{"formula": "AsCd₂Cl(11-20) surface", "sg": "P3m1", "case": "6.7 Å film", "xc": "HSE06", "E_vac − E_VBM [eV]": 5.65}
{"formula": "CN₅Ti₆(010) surface", "sg": "C2/m", "case": "13.6 Å film", "xc": "r²SCAN", "D(E) averaged from about 0.2 eV below to about 0.2 eV above EF [states/eV per atom]": 0.380}
{"formula": "ordered TiSi₀.₅Ge₀.₅(100) surface", "sg": "C2/m", "case": "6.5 Å film", "xc": "r²SCAN", "work function [eV]": 3.62}
{"formula": "Co₃Cu₂(001) surface", "sg": "Immm", "case": "18.2 Å film", "xc": "PBE", "D(E) averaged from about 0.2 eV below to about 0.2 eV above EF [states/eV per atom]": 1.086, "spin polarization P close to the Fermi level [%]": -64.85, "maximum local spin moment [Bohr magnetons]": 1.761}
{"formula": "In₂N₆Sc₃Y(100) surface", "sg": "C2/m", "case": "9.8 Å film", "xc": "PBEsol", "avg. NN distance rNN [angstrom]": 2.145, "film thickness measured between the outermost atomic centers [angstrom]": 8.159, "smallest interatomic separation [angstrom]": 2.031}
{"formula": "Al₃As₂Sb(100) surface", "sg": "Imm2", "case": "8.3 Å film", "xc": "PBEsol+D3(BJ)", "remark": "doubtful: it includes the strain energy of another functional's geometry", "surface energy σ [J m-2]": 0.99}
{"formula": "CuSbSr", "sg": "P6₃/mmc", "case": "neutral Cu self-interstitial, 24-atom cell", "xc": "PBEsol", "remark": "doubtful", "D(E) averaged from about 0.4 eV below to about 0.4 eV above EF [states/eV per atom]": 0.219}
{"formula": "HfN₃RuTi(010) surface", "sg": "Imm2", "case": "4.1 Å film", "xc": "MACE-MPA-0 (machine-learned potential)", "surface energy σ [J m-2]": 1.02}
{"formula": "Bi₂MoO₈Ti", "sg": "C2", "case": "neutral O vacancy (site 2 of 4), 24-atom cell, from the pure elements", "xc": "PBE", "remark": "doubtful", "defect formation enthalpy ΔHf [eV]": 4.21}
{"formula": "Cl₂F₄Zr₃", "case": "2D sheet", "xc": "HSE06@PBE", "electron affinity (EA) [eV]": 2.36}
{"formula": "Bi₃Sr(111) surface", "sg": "Pm-3m", "case": "14.4 Å film", "xc": "r²SCAN", "remark": "doubtful: it includes the strain energy of another functional's geometry", "surface energy σ [J m-2]": 0.38}
{"formula": "Br₂Cs₂I₄Sn(110) surface", "sg": "Imm2", "case": "6.9 Å film", "xc": "HSE06@PBE", "calculated energy band gap [eV]": 1.68, "observed": "Br2Cs2I4Sn (alloy, Fm-3m): band gap = 1.4 eV (film, from diffuse reflectance spectra)"}
{"formula": "MoS₃SeTa", "sg": "P3m1", "xc": "rev-vdW-DF2", "a-axis length [angstrom]": 3.276, "lattice parameter c [angstrom]": 12.45}
{"formula": "Sb₂SeTe₂(010) surface", "sg": "C2/m", "case": "8.4 Å film", "xc": "PBE", "calculated Eg (direct) [eV]": 0.576, "observed": "bulk Sb2SeTe2 (R-3m): band gap = 0.34 eV (296 K, optical transmission)"}
{"formula": "ordered Hf₀.₅Ti₀.₅Si₂(010) surface", "sg": "Amm2", "case": "3.6 Å film", "xc": "PET-OMAD-S (machine-learned potential)", "surface energy σ [J m-2]": 2.10}
{"formula": "eta-AuSn₄", "sg": "Ccce", "xc": "r²SCAN", "a-axis length [angstrom]": 6.492, "length of lattice vector b [angstrom]": 12.04, "lattice parameter c [angstrom]": 6.536, "ρ [g/cm³]": 8.737, "avg. NN distance rNN [angstrom]": 2.892, "smallest interatomic separation [angstrom]": 2.892, "observed": "a = 6.547, b = 11.757, c = 6.496 Å (X-ray diffraction, on the paper's own axes); AuSn4 (Aea2): density = 8.931 g/cm³ (297.8 K, specific gravity of alloy at this composition)"}
{"formula": "gahnite (zinc aluminate)", "case": "neutral Zn vacancy, 28-atom cell", "xc": "PBE", "mean radial displacement of the defect's first coordination shell (positive outward) [angstrom]": 0.095, "maximum atomic displacement in the host lattice [angstrom]": 0.100}
{"formula": "ordered InP₀.₅As₀.₅", "sg": "I-42d", "xc": "PBE", "remark": "doubtful", "C44 [GPa]": 34.32, "Poisson's ratio (Voigt–Reuss–Hill average)": 0.289, "empirical-model Hv [GPa]": 3.973, "longitudinal wave velocity of the polycrystalline aggregate [km s⁻¹]": 4.221, "polycrystalline shear wave velocity [km s⁻¹]": 2.299, "Debye temperature (elastic) [K]": 251.5}
{"formula": "As₂In₄PSb", "sg": "Pm", "xc": "PBEsol", "a-axis length [angstrom]": 7.528, "length of lattice vector b [angstrom]": 4.342, "lattice parameter c [angstrom]": 7.539}
{"formula": "Al₃B₃N₃PSb₂", "sg": "P-62m", "xc": "LDA", "remark": "doubtful: it includes the strain energy of another functional's geometry", "formation enthalpy [eV/atom]": -0.15}
{"formula": "MoNbSSe₃", "sg": "P3m1", "case": "P-on-S substitution (next to 3 Nb), 1 in 6", "xc": "PET-MAD-S 1.6 (machine-learned potential)", "remark": "doubtful: it includes the strain energy of another functional's geometry", "ΔE_sub [eV]": 1.67}
{"formula": "Zr2Ag", "sg": "I4/mmm", "case": "(001) surface, 17.9 Å film", "xc": "PW91", "D(E) averaged from about 0.2 eV below to about 0.2 eV above EF [states/eV per atom]": 1.036}
{"formula": "indium(II) sulfide", "case": "Te-on-S substitution in a sheet, 1 in 18", "xc": "PBE", "remark": "doubtful: it includes the strain energy of another functional's geometry", "ΔE_sub [eV]": 0.49}
{"formula": "InAl2AsSb2", "sg": "P3m1", "xc": "SevenNet-0 (machine-learned potential)", "formation enthalpy [eV/atom]": -0.20}
{"formula": "PtPdSi2", "sg": "Pmn21", "case": "(100) surface, 3.6 Å film", "xc": "PBE", "work function [eV]": 4.93}
{"formula": "AuGaLi₂", "sg": "F-43m", "case": "Al-on-Ga substitution, 1 in 8", "xc": "PBEsol", "D(E) averaged from about 0.4 eV below to about 0.4 eV above EF [states/eV per atom]": 0.302}
{"formula": "Al₆NiRu", "sg": "P-6m2", "case": "neutral antisite Ni on the Al sublattice (next to 7 Al, 1 Ni and 3 Ru), 32-atom cell, from the pure elements", "xc": "SevenNet-l3i5 (machine-learned potential)", "defect formation enthalpy ΔHf [eV]": -1.09}
{"formula": "ordered Sn₀.₅Ge₀.₂₅Si₀.₂₅", "sg": "R3m", "xc": "PBE+D3", "V/N [A^3/atom]": 28.9}
{"formula": "ordered WS₀.₅Se₁.₅", "sg": "P3m1", "case": "neutral Se vacancy (site 1 of 3), 24-atom cell", "xc": "PBE+D3(BJ)", "mean radial displacement of the defect's first coordination shell (positive outward) [angstrom]": -0.076, "maximum atomic displacement in the host lattice [angstrom]": 0.096}
{"formula": "Al₂NP(11-20) surface", "sg": "P3m1", "case": "5.2 Å film", "xc": "PW91", "calculated Eg (direct) [eV]": 1.631}
{"formula": "beta-moly disilicide(0001) surface", "case": "10.9 Å film", "xc": "LDA", "work function [eV]": 4.50, "observed": "MoSi2 (I4/mmm): work function = 4.73 eV"}
{"formula": "α-quartz silicon dioxide", "case": "Ag-on-Si substitution, 1 in 9", "xc": "PBE", "calculated largest energy gap near the Fermi level [eV]": 3.737, "calculated occupied-unoccupied gap [eV]": 0.000, "observed": "undoped SiO2 (hexagonal, P3121): band gap = 8.9 eV (direct)"}